Simulation summary

HISS run on HfTiCN [P2/m] finished: theoretical VBM–CBM gap = 0.0 eV
AM05 run on Cd3Ga3Sb3Se2S [Cm] (remark: doubtful: the gap is so narrow that the bands may be crossed or inverted) finished: theoretical VBM–CBM gap = 0.1 eV
HSE06 hybrid DFT run on InGaAlBN4 [I-4] finished: theoretical VBM–CBM gap = 3.1 eV
PBEsol+DMFT run on ScNb2B4 [Immm] finished: theoretical VBM–CBM gap = 0.0 eV
HSE06 hybrid DFT run on Ca3GeO [Imma], +0.75% isotropic strain within the (001) plane finished: theoretical VBM–CBM gap = 0.6 eV [measured: Ca3GeO (Imma): optical gap 0.8 eV (from a Tauc plot for a direct gap, at room temperature, by diffuse reflectance, on a pressed powder)]
r2SCAN+rVV10 run on CaFeOS [P21] finished: theoretical VBM–CBM gap = 1.1 eV [measured: CaFeOS (polar hexagonal layered, CaZnOS type, P63mc): band gap 1.43 eV (powder, diffuse reflectance UV-visible spectroscopy)]
vdW-DF3-opt2 run on GeSe2 [Fdd2] finished: theoretical VBM–CBM gap = 1.4 eV [measured: GeSe2 (amorphous): optical gap 2.2 eV (optical absorption)]
DFT (PBEsol) run on Pt3Au6Zn2Hg [Cmm2] finished: theoretical VBM–CBM gap = 0.0 eV